Formula	Space group	Case	Functional	Remark	Result	lab value
Pb3SeO6	R-3, #148	-	SCAN+rVV10	-	formation energy -1.05 eV per atom	-
Ti5Al2C3 MAX phase	-	uniaxially strained by +1% along [11-20]	PBEsol	-	volume 13.0 Å³ per atom	-
Ni6CuAgIn4	I4/mmm, #139	-	r2SCAN	doubtful: two programs disagree under PBEsol	lattice constant c 17.30 Å	-
Mn2Au3Al	P4mm, #99	-	PET-OMat-S (machine-learned potential)	-	formation energy -0.17 eV per atom	-
WRu	Pmma, #51	-	BLYP	-	density of states within about 0.2 eV of the Fermi level 1.123 states/eV per atom; mean Fermi velocity 3.701 10⁵ m/s	-
ZrTiO4	I41md	at 9 GPa	PBEsol	without LO-TO splitting	highest zone-center phonon 834 cm⁻¹	ZrTiO4 (alloy, Pbcn) at ambient pressure: highest zone-centre phonon 799 cm⁻¹ (Raman spectroscopy)
Ir7Hg	Fm-3m, #225	-	SG4	-	longitudinal speed of sound in a polycrystal 5.092 km/s; transverse speed of sound in a polycrystal 2.771 km/s; elastic Debye temperature 376.1 K	-
Sr4PdCuZn2	P-6m2, #187	-	PBEsol	-	volume 31.9 Å³ per atom	-